First-principles data

With r²SCAN+rVV10 with spin–orbit coupling, we obtain for O2 group replacing one S atom in a suspended 1T-HfS2 monolayer (remark: depends on the cell's size; one charge is never the lowest in HSE06 (negative U); such values missed their lab check) a charge-state transition level (1-/0) referenced to the VBM of 1.55 eV, a charge-state transition level (1-/0) under the CBM of 0.01 eV and a (0/-1) transition level referenced to vacuum of -5.09 eV.
Calculations on the gas-phase ion-pair formation e⁻ + InMe2(SH) → InMe2⁺ + SH⁻ + e⁻ with r²SCAN-D4//ωB97X-D3(BJ) (remark: not checked against measurements) yield a thermochemical reaction threshold ΔE(0 K) of 7.00 eV.
Calculations on the gas-phase reaction TaF4Br → TaF4 + Br with a collision-limit estimate on ωB97M(2)//PBE0-D3(BJ) (remark: not checked against measurements) yield a log₁₀ of the upper-bound high-pressure-limit rate coefficient in s⁻¹ at 200 °C of -21.5, a log₁₀ of the upper-bound high-pressure-limit rate coefficient in s⁻¹ at 300 °C of -14.8 and a log₁₀ of the upper-bound high-pressure-limit rate coefficient in s⁻¹ at 400 °C of -10.1.
Calculations on the IrCl2 + F⁻ channel of DEA to gaseous IrFCl2 with CCSD(T)//ωB97X-D3(BJ) (remark: not checked against measurements) yield a thermochemical reaction threshold ΔE(0 K) of -0.19 eV.
With ωB97M-V//ωB97X-D3(BJ), we obtain for the gas-phase dissociative ionization e⁻ + i-C3F7I → CF3CFICF2 + F⁺ + 2 e⁻ (parent molecule: heptafluoro-2-iodopropane) a thermochemical reaction threshold ΔE(0 K) of 22.63 eV.
Calculations on the aqueous [Hf(NH2O)(OH)3(H2O)2] complex (pentagonal bipyramidal, singlet, ligand bound by 1 O on N and 1 amine N; ligand, in any protonation state: hydroxylamine) with B3LYP-D4/C-PCM with 12 explicit outer waters yield a mean bond length from Hf to the ligand's O on N of 2.109 Å, a ⟨r(Hf–N_amine)⟩ of 2.261 Å, a mean bond length ⟨Hf–OH⟩ of 2.095 Å, an average Hf–O distance to the coordinated water molecules of 2.268 Å, a number of hydrogen bonds accepted from the solute by outer-shell water molecules of 6 and a number of HOH···solute hydrogen bonds from the outer waters of 7.
With PW6B95-D3(BJ)//ωB97X-D3(BJ), we obtain for Rh(CH2CHCH2)3 + BH3 → RhH(CH2CHCH2)2 + BH2CH2CHCH2 (gas-phase ligand exchange) (remark: not checked against measurements; a lower saddle may exist) a singlet TS enthalpy at 298 K with respect to the isolated reactants (step 2 of 2) of -20.5 kJ/mol.
With HISS, we obtain for interstitial oxygen in amorphous indium zinc oxide (In:Zn = 1:3) (at a site where it rests at charge 0 as a peroxide ion, with O bonded to Zn at 2.00 Å, Zn at 2.08 Å, Zn at 2.22 Å, and O bonded to Zn at 2.04 Å, In at 2.13 Å, Zn at 2.13 Å) (remark: a learned potential made the glass; not checked against measurements, and a related check on crystals missed; one site in one model) a charge-state transition level (2-/0) under the CBM of 0.92 eV and a charge-state transition level (2-/0) referenced to the VBM of 1.89 eV.
Calculations on the reaction O-Mo(NtBu)2(NMe2)* + H2O → O-Mo(NtBu)2(OH)* + HNMe2 (co-reactant's ligand exchange; following O-H* + Mo(NtBu)2(NMe2)2 → O-Mo(NtBu)2(NMe2)* + HNMe2; the grafted Mo is bonded to one O of the surface) on α-cristobalite SiO2(101) terminated by 4.9 non-geminal single silanol groups per nm² (1.63 nm² cell) with r²SCAN+rVV10 yield a lower bound on ν_imag at the transition state of 706 cm⁻¹.
In experiments on ScAg2In (Fm-3m), a = 6.72 Å. With PBEsol, we obtain for Heusler ScAg2In a lattice constant a of 6.678 Å.
Calculations on the aqueous cleavage of the B-O bond of [B(OH)3-OSiH3]⁻ (a cluster model of borosilicate glass) by acid hydrolysis with H3O⁺ (3 further explicit waters, etchant at 1 mol/L, dissociative path) with r²SCAN-D4/SMD//B3LYP-D4 (remark: this method missed its lab check) yield a Gibbs energy of activation at 25 °C taken as the largest increase from the reactants or any preceding minimum of 34.8 kJ/mol and a log10(k_Eyring/s⁻¹) per bond at 25 °C with 1 mol/L etchant of 6.7.
Calculations on the reaction Cu(hfac)2(g) + 3 Al(CH3)3(g) → CuAl(s) + 2 Al(hfac)(CH3)2(g) + 5 CH3(g) (hfac: hexafluoroacetylacetonate) with RPBE//rev-vdW-DF2 (remark: this method missed its lab check, putting depositions too far uphill) yield a reaction energy from total electronic energies of 3.56 eV, a free energy change of the reaction at 200 °C, 1 bar of each gas of 1.40 eV, a free energy change of the reaction at 300 °C, 1 bar of each gas of 1.03 eV and a free energy change of the reaction at 400 °C, 1 bar of each gas of 0.65 eV.
With r2SCAN, we obtain for Co diffusing interstitially in tetragonal niobium nitride Nb4N3 in No. 139 a Bader charge on Co at the saddle point of -0.07 e, a Co magnetic moment at the saddle point of 0.0 Bohr magnetons, a transition-state relaxation volume of 18.2 Å^3, a minimum Co-N distance at the transition state of 1.82 Å and a minimum Co-Nb distance at the transition state of 2.06 Å.
Calculations on the binding of the CH3O3S⁻ anion to [Ni(H2O)6]²⁺ yielding [Ni(CH3O3S)(H2O)5]⁺ + H2O in water (ligand, in any protonation state: methanesulfonate) with r²SCAN-D4/SMD//B3LYP-D4 with no outer waters (remark: the same calculation in ωB97M-V/SMD missed its lab check; the method's mean absolute error on like measurements is 8.8 log units) yield a log K for binding at 25 °C of 3.7.
With r2SCAN, we obtain for S at the Mo(110)/α-quartz SiO2(0001) coincidence interface with O-terminated SiO2 (one solute atom per 1.19 nm², matched at 17:6 surface cells, rotated by 4.7°, SiO2 strained by -0.9% and -4.3%) (remark: not checked against measurements; an idealized interface, with no sites tried inside the SiO2; the partner has distorted) a min E_seg vs. substitutional solute in bulk Mo (E_seg < 0: segregation favored) of -2.63 eV.
Calculations on the hop of a host Si atom into an adjacent Si vacancy in orthorhombic titanium silicide TiSi in No. 62 (2.39 Å jump with fractional vector -0.09, 0.5, 0.29) with RPBE + a wind-force scattering model (remark: the same calculation in r2SCAN missed its lab check; may be far off, as the crystal has few carriers; its sign is often wrong in transition metals) yield an electron-wind coefficient K = Z*_wind ρ for current along the jump (negative for a push along the electron flow) of -70 uOhm cm.